Simulation summary

Calculations on Mg4IrCu (space group I422, #97) (at 10 GPa) with vdW-DF-cx yield an atomic volume of 16.3 Å³ per atom.
Calculations on RhCu5 (space group Cmmm, #65) (+5.4% shear strain between [100] and [001]) with r2SCAN meta-GGA yield a density of states N(E) averaged over approximately EF ± 0.2 eV of 0.436 states/eV per atom, an E(ε) − E(0) of 9.538 meV per atom and a tangential stress of 4.578 GPa.
Calculations on Ca2LaNbO6 (space group R3, #146) (+1% biaxial strain in the (0001) plane) with r²SCAN+rVV10 yield an atomic volume of 14.4 Å³ per atom.
With HISS+SOC, we obtain for BaRh2GeAs (space group I4mm) (+3% biaxial strain in the (001) plane) an atomic volume of 21.8 Å³ per atom.
Measurements on unstrained B2S3 (P21/c) find a volume of 20.04 Å³/atom (diffraction). Calculations on B2S3 (boron trisulfide) (space group Cmc21, #36) (+1% uniaxial strain along [100]) with r2SCAN meta-GGA yield an atomic volume of 14.5 Å³ per atom.
Calculations on Cs2Li4PSb (space group Pmm2, #25) with r²SCAN+D4 yield an effective mass of electrons of 0.30 m_e.
With M11, we obtain for AlPS4 (aluminium thiophosphate) (space group I-4, #82) (-3% biaxial strain in the (001) plane) a calculated direct band gap of 8.496 eV.
Calculations on Cs2HgSnSe4 (space group I-4, #82) with DFT-LDA yield a formation enthalpy of -0.74 eV atom⁻¹.
Calculations on In7As4Sb3 (space group R3m, #160) with DFT-LDA yield a calculated energy band gap of 0.00 eV.
Measurements on BaMoO4 (I41/a) find a band gap of 4.43 eV (Urbach fit of absorption edge). Calculations on scheelite-type BaMoO4 (space group I41/a) with DD-r²SCANH yield a calculated direct band gap of 6.840 eV.
With DFT (PBEsol), we obtain for MgCdSnS3 (space group P3m1, #156) (+1% biaxial strain in the (11-20) plane, other dimensions held) a calculated energy band gap of 0.56 eV.
With DFT (PBEsol), we obtain for Cu2GeS2Se (space group Imm2, #44) a lowest optical-branch frequency at the BZ center (negative for an imaginary mode) of 67.54 cm^-1, an orientation-averaged phonon thermal conductivity at 300 K of 7.009 W/m-K and an average lattice thermal conductivity of the isotopically pure crystal at 300 K of 7.098 W/m-K.
With PET-OMat-S (machine-learned potential), we obtain for Sr2K2NiO2Se2 (space group I4/mmm, #139) a lowest optical-branch frequency at the BZ center (negative for an imaginary mode) of 64.49 cm^-1.
With MS-B86bl, we obtain for Mn4AlC (space group I422) a formation enthalpy of 0.46 eV atom⁻¹.
With HSE12s, we obtain for Zr5In3 (space group Cmmm, #65) (on the lattice of Ti5In3) a calculated energy band gap of 0.00 eV.
Calculations on CdHg3SeTe3 (space group R3m, #160) with MS-B86bl yield a calculated energy band gap of 0.00 eV.